{"formula": "CaYBi", "sg": "I4/mmm", "xc": "r²SCAN+rVV10", "average volume per atom [Å3/atom]": 32}
{"formula": "MgNi", "sg": "Pm-3m", "xc": "r²SCAN", "average volume per atom [Å3/atom]": 14}
{"formula": "Cu3Ga", "sg": "Pm-3m", "xc": "r²SCAN", "average volume per atom [Å3/atom]": 12}
{"formula": "CaPd5Au7", "sg": "Imm2", "xc": "r²SCAN", "average volume per atom [Å3/atom]": 18}
{"formula": "Sc6Ir5Zn", "sg": "Immm", "xc": "r²SCAN", "average volume per atom [Å3/atom]": 17}
{"formula": "C10H4Cl2N4S4", "sg": "P2_1/c", "xc": "r²SCAN+rVV10", "average volume per atom [Å3/atom]": 14, "experiment": "volume 14.43 Å³/atom (293 K, diffraction)"}
{"formula": "Y4CuGa3", "sg": "P4/mmm", "xc": "r²SCAN", "average volume per atom [Å3/atom]": 22}
{"formula": "Rb3Sc3CrSe8", "sg": "R-3m", "xc": "r²SCAN+rVV10", "average volume per atom [Å3/atom]": 28}
{"formula": "Y5Bi4As", "sg": "I4/mmm", "xc": "r²SCAN+rVV10", "average volume per atom [Å3/atom]": 30}
{"formula": "Pb4P6N12S", "sg": "I-43m", "xc": "r²SCAN", "average volume per atom [Å3/atom]": 15}
{"formula": "AuAlS2", "sg": "Cmme", "xc": "r²SCAN+rVV10", "average volume per atom [Å3/atom]": 23}
{"formula": "Nd3AlS6", "sg": "Cmc2_1", "xc": "r²SCAN+rVV10", "average volume per atom [Å3/atom]": 25}